Calculated properties

crystal & space group & system & method & remark & result & experiment \\
\hline
Mn$_2$FeCo & P4/mmm, #123 & under uniaxial strain of -2% in the [001] direction & PBEsol & - & DOS at E$_F$ 0.888 states/eV per atom; average electron speed at the Fermi level 2.450 10⁵ m/s; near-E$_F$ spin polarization 73.45 %; highest spin magnetic moment among all atomic sites 2.296 μ_B; energy difference ΔE with respect to the unstrained lattice 2.576 meV atom⁻¹; uniaxial stress (tension positive) -3.755 GPa & - \\
Hf3SSe4Te & P3m1 & - & LDA & doubtful: it includes the strain energy of another functional's geometry & formation energy -1.4 eV/atom & - \\
Hf$_2$FeIr$_5$B$_2$ & P4/mbm, #127 & - & PBE & - & formation energy -0.7 eV/atom & - \\
CdZnSn$_2$Sb$_4$ & Ama2, #40 & - & PBE & - & average DOS within approximately ±0.4 eV of the Fermi level 0.193 states/eV per atom; E − E(I$\bar{4}$ ordering) 22.82 meV atom⁻¹ & - \\
Pt2Ni2SiGe3 & Pm & - & PET-OMat-S (machine-learned potential) & - & formation energy -0.4 eV/atom & - \\
Ba$_5$Ge$_3$H & I4/mcm, #140 & - & revPBE & doubtful: it includes the strain energy of another functional's geometry & formation energy -0.5 eV/atom & - \\
Mg$_6$SSe$_4$Te & P3m1, #156 & - & MACE-MPA-0 (machine-learned potential) & - & formation energy -1.2 eV/atom & - \\
CdHgTe$_2$ & P3m1, #156 & at 4 gigapascals & MACE-MPA-0+D3(BJ) (machine-learned potential) & - & minimum optical phonon frequency ω$_{min}$ at the Γ point (imaginary modes negative) 10.99 cm⁻¹ & - \\
Nb$_6$BiSb & Pm$\bar{3}$, #200 & - & PBEsol & - & average volume per atom 18 Å^3/atom & - \\
Ge2SiC & P3m1 & at 1 GPa & LDA & - & average volume per atom 15 Å^3/atom & - \\
GeTiO$_4$ & P6$_3$, #173 & - & PBE & doubtful & direction-averaged hole mass m$_h$ (harmonic mean) 2.839 m₀ & - \\
RuSi$_2$ & Fm$\bar{3}$m, #225 & - & PBEsol & - & average volume per atom 15 Å^3/atom & - \\
MoReS$_6$ & P4/m, #83 & - & PBEsol & without LO-TO splitting & highest Γ-point phonon frequency 462 cm⁻¹ & - \\
Pt$_3$Sb & I4/mmm, #139 & - & PBEsol & doubtful & average DOS within approximately ±0.2 eV of the Fermi level 0.178 states/eV per atom & - \\
O3-NaTiO$_2$ & R$\bar{3}$m, #166 & - & PBEsol & - & crystallographic density D$_x$ 4.114 g cm⁻³; mean nearest-neighbor separation 2.127 angstrom; a 2.956 angstrom; unit cell dimension c 16.46 angstrom; average of the 6 shortest interatomic distances from the Ti site 2.058 angstrom & a = 3.037, c = 16.26 Å (powder XRD) \\
HfZr$_2$SnO$_8$ & P$\bar{4}$m2, #115 & - & PBEsol & doubtful & direction-averaged hole mass m$_h$ (harmonic mean) 1.410 m₀ & - \\